[r2SCAN] Cs3N11P6 (P4132, No. 213) (remark: without LO-TO splitting): top optical phonon = 1239 cm-1
[r2SCAN] Cr3C (Pnma) (remark: without LO-TO splitting): top optical phonon = 672 cm-1
[r2SCAN] SrZrWO6 (P-31c) (remark: without LO-TO splitting): top optical phonon = 790 cm-1
[r2SCAN+rVV10] BaCdFSb (P4/nmm, No. 129) (remark: without LO-TO splitting): top optical phonon = 235 cm-1
[r2SCAN+U] BaMn3O12P3 (Imma, No. 74) (remark: without LO-TO splitting): top optical phonon = 1117 cm-1
[r2SCAN] BO4ScSr (Pnma, No. 62) (remark: without LO-TO splitting): top optical phonon = 1376 cm-1
[r2SCAN] K2SnCl4·H2O (Pnma, No. 62) (remark: without LO-TO splitting): top optical phonon = 3719 cm-1
[r2SCAN+rVV10] AlSe2Tl (I4/mcm, No. 140) (remark: without LO-TO splitting): top optical phonon = 407 cm-1
[r2SCAN+rVV10] P (Pm) (remark: without LO-TO splitting): top optical phonon = 469 cm-1; vs experimental value: P (orthorhombic A17 black phosphorus, Cmce): highest zone-centre phonon 467 cm⁻¹ (Raman)
[r2SCAN] elpasolite ErF6NaRb2 (remark: has imaginary modes; without LO-TO splitting): top optical phonon = 514 cm-1
[r2SCAN+rVV10] AlCs3Te3 (P21/c, No. 14) (remark: without LO-TO splitting): top optical phonon = 328 cm-1
[r2SCAN+rVV10] C14H14CoN2O8 (P-1, No. 2) (remark: without LO-TO splitting): top optical phonon = 3371 cm-1
[r2SCAN] Nb5Si3 (I4/mcm, No. 140) (remark: without LO-TO splitting): top optical phonon = 475 cm-1
[r2SCAN+rVV10] Rb3S3Sb (P213, No. 198) (remark: without LO-TO splitting): top optical phonon = 342 cm-1
[r2SCAN] O5SiSr3 (I4/mcm, No. 140) (remark: without LO-TO splitting): top optical phonon = 943 cm-1
[r2SCAN] L21 AlNi2Ta (remark: without LO-TO splitting): top optical phonon = 307 cm-1
[r2SCAN+U] F3OW (P212121, No. 19) (remark: without LO-TO splitting): top optical phonon = 919 cm-1
[r2SCAN+rVV10] CuLa3Se7Si (P63, No. 173) (remark: without LO-TO splitting): top optical phonon = 444 cm-1
[r2SCAN+U] FeMgO6Te (P312, No. 149) (remark: without LO-TO splitting): top optical phonon = 730 cm-1
[r2SCAN] C2CoLa (Cc, No. 9) (remark: without LO-TO splitting): top optical phonon = 1346 cm-1
[r2SCAN+U] Y2MgCrO6 (P-1) (remark: has imaginary modes; without LO-TO splitting): top optical phonon = 730 cm-1
[r2SCAN] O15Sr5Ta4 (P-3c1, No. 165) (remark: without LO-TO splitting): top optical phonon = 876 cm-1
[r2SCAN+rVV10] KSbZn (P63/mmc, No. 194) (remark: without LO-TO splitting): top optical phonon = 212 cm-1
[r2SCAN] Sn5Y2 (Pmmn, No. 59) (remark: without LO-TO splitting): top optical phonon = 180 cm-1